First-principles data

According to DFT (r2SCAN), La2CrMoO6 (R-3) has a magnetic moment per atom of 0.00 μB/atom. According to r2SCAN+rVV10, CsTaSe₃ (Pna2₁, No. 33) has a formation enthalpy of -1.18 eV/atom. According to DFT (r2SCAN), FeBe₄Al (F-43m, No. 216) has a shear modulus of 151 GPa and a Young's modulus of 332 GPa. At the DFT (PBE) level, Ag₄Sn₃Se₅ (R-3m, No. 166) shows a formation enthalpy of -0.23 eV/atom. At the DFT (r2SCAN) level, CrAlSi₂ (P4₂/mnm, No. 136) shows a ρ_calc of 3.78 g/cm³, an energy relative to the most stable decomposition products of 216 meV/atom and a cohesive energy of the solid of 4.09 eV/atom. At the vdW-DF3-opt2 level, BiMgO₂Br (P2₁/m, No. 11) shows a formation enthalpy of -1.81 eV/atom. At the DFT (r2SCAN) level, YMn2P2 (I4/mmm) shows a ρ_calc of 5.38 g/cm³, a cohesive energy of the solid of 4.40 eV/atom and a DOS at the Fermi level of 0.537 per eV per atom. At the DFT (PBE) level, ZnMnS₂ (I-42d, No. 122) shows a magnetic moment per atom of 0.00 μB/atom. According to r2SCAN+rVV10, Cs₂Se (Fm-3m, No. 225) has a magnetic moment per atom of 0.00 μB/atom. According to DFT (r2SCAN), K₃Ni₄Co₂Te₆ (Immm, No. 71) (remark: the magnetic order is undecided) has a largest atomic magnetic moment of 1.98 Bohr magnetons, a magnetisation μ0M of 0.00 T, a magnitude of the spin polarization at the Fermi level of 0.0 % and an energy gain of the FM state over the most stable alternative spin configuration of -2 meV per magnetic atom. At the DFT (r2SCAN) level, UCo2Ge2 (I4/mmm) shows a formation enthalpy of -0.41 eV/atom. At the DFT (r2SCAN) level, LiBe3BO5 (P1) shows a ρ_calc of 2.97 g/cm³, an energy relative to the most stable decomposition products of 22 meV/atom and a cohesive energy of the solid of 6.13 eV/atom. At the DFT (PBE) level, Sc₆ZnAlO₂ (Fm-3m, No. 225) shows a ρ_calc of 3.90 g/cm³, an energy relative to the most stable decomposition products of -74 meV/atom, a cohesive energy of the solid of 4.99 eV/atom and a DOS at the Fermi level of 0.50 per eV per atom. According to DFT (r2SCAN), Ba₂PdO₂F₂ (I4/mmm, No. 139) has a K0 of 90 GPa. According to DFT (r2SCAN), YIr₂P₂ (C2, No. 5) has a ρ_calc of 10.05 g/cm³, a cohesive energy of the solid of 6.08 eV/atom and a DOS at the Fermi level of 0.324 per eV per atom. At the DFT (r2SCAN) level, HfPdGa (P-62c, No. 190) shows a magnetic moment per atom of 0.00 μB/atom. At the r2SCAN+U level, MnCrWO₆ (C2, No. 5) shows a calculated bandgap of 1.30 eV. According to DFT (r2SCAN), FeV₂O₆ (P4₂/mnm, No. 136) (remark: the magnetic order is undecided) has a largest atomic magnetic moment of 3.71 Bohr magnetons, a magnetisation μ0M of 0.00 T and an energy gain of the FM state over the most stable alternative spin configuration of -26 meV per magnetic atom. According to DFT (r2SCAN), RuPdSb₆ (C2/m, No. 12) has a volume per atom of 25.7 A^3/atom. At the r2SCAN+rVV10 level, KGaSn₂S₆ (P1, No. 1) shows a formation enthalpy of -0.77 eV/atom. At the a learned potential, on a structure that the potential relaxed and DFT didn't level, LiSc₂MoC₂ (P-6m2, No. 187) shows a volume of the MLFF-optimized structure without DFT optimization of 15.05 A^3/atom, a MLIP formation energy (MLIP-relaxed structure, no DFT relaxation) of -0.373 eV/atom and a MLIP energy above competing phases (MLIP-relaxed structure, no DFT relaxation) of 84 meV/atom. At the hybrid DFT (HSE06) level, BaYCuMnO₅ (P4/nmm, No. 129) shows a magnetic moment per atom of 0.00 μB/atom. According to DFT (r2SCAN), CuScO₃ (R3c, No. 161) has a formation enthalpy of -2.16 eV/atom. According to r2SCAN+D4, TeClF5 (Cc) has a ρ_calc of 3.46 g/cm³. According to hybrid DFT (HSE06), La₃Ti₂O₄N₃ (I-4m2, No. 119) has a calculated minimum direct energy gap of 2.23 eV, a ρ_calc of 6.50 g/cm³ and an energy relative to the most stable decomposition products of 42 meV/atom. At the DFT (r2SCAN) level, CsInBr2 (Amm2) shows a formation enthalpy of -1.37 eV/atom. At the DFT (r2SCAN) level, EuAl(BO₃)₂ (R-3, No. 148) shows a formation enthalpy of -2.98 eV/atom. According to DFT (r2SCAN), beta-tin Si has a ρ_calc of 3.06 g/cm³, an energy relative to the most stable decomposition products of 427 meV/atom, a cohesive energy of the solid of 4.24 eV/atom and a DOS at the Fermi level of 0.33 per eV per atom. In experiments on Si (amorphous), the density is 2.32 g/cm³ (300 K). In experiments on Si (diamond, Fd-3m), the cohesive energy is 4.66 eV per atom (0 K). At the r2SCAN+U level, quadruple perovskite TbCu₃Fe₄O₁₂ (remark: 4f levels left out) shows a calculated bandgap of 0.97 eV. According to DFT (r2SCAN), Os₃As₂P₄ (Pnnm, No. 58) has a volume per atom of 15.5 A^3/atom. According to r2SCAN+rVV10, LiBO₂ (Pmc2₁, No. 26) has a ρ_calc of 2.90 g/cm³, an energy relative to the most stable decomposition products of 73 meV/atom and a cohesive energy of the solid of 5.94 eV/atom. In the lab, LiBO2 (P21/c) shows a density of 2.18 g/cm³. According to DFT (PBE), L21 Rh₂MnGe has a largest atomic magnetic moment of 3.67 Bohr magnetons, a magnetisation μ0M of 0.99 T, a magnitude of the spin polarization at the Fermi level of 25 % and an energy gain of the FM state over the most stable alternative spin configuration of 62 meV per magnetic atom. In experiments on Rh2MnGe (Fm-3m), the net moment is 1.16 μB/atom.